Pb2NBr (R-3m) by PET-MAD-S 1.6 (machine-learned potential) (remark: without LO-TO splitting) -> top zone-centre optical mode 356 1/cm
ordered In0.5Ga0.5N (P3m1), +1.5% biaxial strain in the (0001) plane, other dimensions held by GW (G₀W₀@PBE) -> calculated E_g^dir 0.992 eV; vs experimental value: In0.5Ga0.5N (alloy, wurtzite, P63mc): band gap 1.75 eV (film, 295 K, optical absorption)
HfV3O8 (Pm) by DFT (PBE) -> density 3.755 g/cm^3, mean nearest-neighbour distance 1.816 Å, a 5.938 Å, lattice parameter b 3.824 Å, length of lattice vector c 8.947 Å, interaxial angle β in the conventional cell 91.13 °
Mg4SSeTe2 (P4/mmm) by DFT (PBE) -> a 4.038 Å, length of lattice vector c 11.39 Å, density 4.141 g/cm^3, mean nearest-neighbour distance 2.770 Å